DFT results

formula & space group & method & result & experiment \\
\hline
CsK$_2$Fe$_3$F$_{12}$ & Pmma & r2SCAN+U & total magnetic moment per atom 0.00 μB per atom & - \\
CsCaBi & P4/nmm & HSE06 with spin-orbit coupling & difference between the direct and fundamental band gaps (HSE06+SOC) 0.12 eV; HSE06 energy gap without minus with spin-orbit interaction 0.42 eV & - \\
Cs$_2$Ag$_2$ZrS$_4$ & C222 & HSEsol & cell volume per atom 28.4 Å^3/atom & - \\
CaMnIrO$_6$ & P2$_1$ & r2SCAN+rVV10 & total magnetic moment per atom 0.00 μB per atom & - \\
Ba$_2$BiI & R-3m & a learned potential, quasi-harmonic to first order, on a structure that the potential relaxed and DFT didn't & orientationally averaged coefficient of linear thermal expansion α at 300 K from a machine-learned interatomic potential 19.7 ppm/K; average Grüneisen parameter at 300 K from a machine-learning potential 1.37; α$_V$ K$_T$ (300 K, ML potential) 1.24 MPa/K; a-axis CTE at 300 K (MLIP) 15.1 ppm/K; α$_b$ (300 K, MLIP) 15.1 ppm/K; coefficient of linear thermal expansion parallel to c at 300 K (machine learning force field) 28.8 ppm/K & - \\
HfTiTe & C2/m & r2SCAN+rVV10 & cell volume per atom 22.3 Å^3/atom & - \\
NiBr$_2$ & R-3m & hybrid DFT (HSE06) & calculated smallest direct band-gap energy E$_g$,dir 3.51 eV & band gap = 3.5 eV (single crystal, 100 K, photoconductivity) \\
K$_3$AuGe$_4$ & Pmmn & DFT (r2SCAN) & mass per unit volume 4.13 g/cm^3; ΔE vs. competing phases -53 meV atom⁻¹; cohesive energy 3.00 eV/atom & - \\
ordered ZnTe$_{0.25}$S$_{0.75}$ & I-42m & r2SCAN+rVV10 & ΔE$_f$ -0.82 eV/atom & - \\
BaLa$_2$S$_6$ & Pmn2$_1$ & r2SCAN+rVV10 & cell volume per atom 25.1 Å^3/atom & - \\
Li$_3$CuO$_2$ & Pnnm & r2SCANh & cell volume per atom 9.9 Å^3/atom & - \\
Th$_2$Ti$_2$Fe$_{15}$ & R-3m & the learned potential PET-OMATPES, at its own relaxed structure and not DFT's & volume after relaxation with a machine learning potential 14.45 Å^3/atom; formation energy ΔE$_f$ with structures relaxed and evaluated by a machine-learned interatomic potential -0.040 eV/atom; MLIP energy above competing phases (MLIP-relaxed structures) 37 meV atom⁻¹ & - \\